Simulation summary

GeHfSi3Ti2Zr (space group Pm) by PET-OMAD-S (machine-learned potential) -> bulk elastic modulus 139 GPa
CHfNNb (space group R3m) by r2SCAN -> average DOS within approximately ±0.4 eV of the Fermi level 0.309 states/eV per atom
LiPS4Zn (space group I-4), neutral interstitial lithium, 35-atom cell by PBEsol -> largest atomic shift in the host crystal 0.114 Å
Ba5Al9 (space group R-3m) by PBE -> density 3.930 g/cm3, mean nearest-neighbour distance 3.049 Å, cell parameter a 6.071 Å, lattice parameter c 36.92 Å, mean interatomic distance between barium and its 14 nearest neighbouring atoms 3.669 Å
Mg2Hg3STe4 (space group Cm) by HSE03 -> calculated widest DOS gap near the Fermi level EF 0.771 eV, calculated E_LUMO − E_HOMO 0.771 eV
AlV2Re (space group Fm-3m) by PET-OMAD-S (machine-learned potential) -> mean atomic volume 13.6 Å^3/atom
SnGe (space group F-43m), (110) surface, 8.8 Å film, hydrogen-capped by rev-vdW-DF2 -> E_vac − E_VBM 4.68 eV
SeTeZr, sheet, under -2% of biaxial strain in its plane by MS2 -> WF 5.02 eV
cotunnite-type BaF2 by PBE -> cell parameter a 6.811 Å, b lattice parameter 4.115 Å, lattice parameter c 8.016 Å, density 5.183 g/cm3, mean nearest-neighbour distance 2.659 Å, minimum atomic pair distance r_min 2.637 Å; vs measured: density = 5.409 g/cm³ (orthorhombic)
BN (space group Fmm2), sheet, 3 layers by r2SCAN -> electron effective mass 0.42 m_e
alpha-cristobalite O2Si (space group P43212) by r2SCAN -> mean atomic volume 14.3 Å^3/atom; vs measured: volume = 14.27 Å³/atom (diffraction)
HfS2Te, sheet by PBEsol -> average DOS within approximately ±0.4 eV of the Fermi level 0.104 states/eV per atom
HfSnS2Se2 (space group P2/m), sheet, 1 layer by LDA (remark: doubtful) -> WF 6.38 eV
Ta3TiSi4 (space group Fmmm) by PBE -> mean atomic volume 15.6 Å^3/atom
h-MgO (space group P63/mmc), (0001) surface, 12.7 Å film by PBE -> mean nearest-neighbour distance 2.034 Å, slab thickness d between the centres of the outermost atoms 10.66 Å, minimum atomic pair distance r_min 2.034 Å
GeSi2C2Sn (space group P3m1), Ga substituting for Ge, 1 in 9 by PBE -> average DOS within approximately ±0.4 eV of the Fermi level 0.126 states/eV per atom
aluminum antimonide (AlSb) (space group F-43m), (110) face, 13.1 Å film by HSE06@PBE -> EA 3.95 eV; vs measured: electron affinity = 3.65 eV (single crystal, (110) face, photoelectric threshold minus gap)
indium gallium nitride (In2GaN3) (space group Cmc21) by PBE -> Voigt–Reuss–Hill shear modulus 64.39 GPa, Hill-averaged Young's modulus 166.6 GPa
titanium cadmium aluminum carbide (Ti4CdAlC2) (space group P-6m2), neutral aluminum monovacancy, 32-atom cell by PBEsol -> average DOS within approximately ±0.4 eV of the Fermi level 0.640 states/eV per atom
Ba2Ca2TiRuO8 (space group Amm2) by SevenNet-l3i5 (machine-learned potential) -> ΔHf -2.48 eV atom⁻¹
zinc-blende AlP (space group F-43m), (110) surface, 7.8 Å film by PBE+D3 -> EA 4.32 eV
PtSSe, neutral S-on-Se antisite in a sheet, 36-atom cell, from the pure elements by PET-OMat-S (machine-learned potential) -> defect formation enthalpy ΔHf -0.05 eV
potassium yttrium sulfide (KYS2) (space group R-3m), (11-20) face, 8.1 Å film by r2SCAN -> calculated Eg (direct) 2.926 eV
Sr2ZrTiO6 (space group I4/m), (100) surface, 8.3 Å film by SevenNet-0 (machine-learned potential) -> surface formation energy 0.95 J m⁻²
Cd2IP (space group P3m1), neutral cadmium monovacancy (4-fold site), 36-atom cell, from the pure elements by revTPSS (remark: doubtful: it includes the strain energy of another functional's geometry) -> defect formation enthalpy ΔHf 0.66 eV
scheelite GeO4Zr (001), 10.5 Å film by PBE (remark: doubtful: it includes the strain energy of another functional's geometry) -> surface formation energy 0.93 J m⁻²
lead fluoride (PbF4) (space group I4/mmm), sheet, 1 layer by PBE+D3(BJ) -> calculated bandgap 2.61 eV
Ga5AlAs6 (space group C222), neutral As vacancy (next to 1 Al and 3 Ga), 24-atom cell by PBE -> average outward relaxation of the first-neighbor shell around the defect -0.165 Å, largest atomic shift in the host crystal 0.474 Å
Y2CoAgBi2 (space group R3m) by PET-OMat-S (machine-learned potential) -> lowest zone-center optical phonon frequency (negative if imaginary) 70.74 cm^-1
fluorite-type PtAl2 (space group Fm-3m) by PET-OMat-S (machine-learned potential) -> ΔHf -0.90 eV atom⁻¹; vs measured: formation enthalpy = -252 kJ/mol, or -0.8706 eV/atom (quoted from the de Boer and Pretorius compilations)
CNTiV (11-20) (space group R3m), 8.8 Å film by LDA -> surface formation energy 3.31 J m⁻²
SnSeTe (space group P3m1), (11-20) surface, 8.3 Å film by PBEsol -> mean nearest-neighbour distance 2.689 Å, slab thickness d between the centres of the outermost atoms 7.105 Å, minimum atomic pair distance r_min 2.596 Å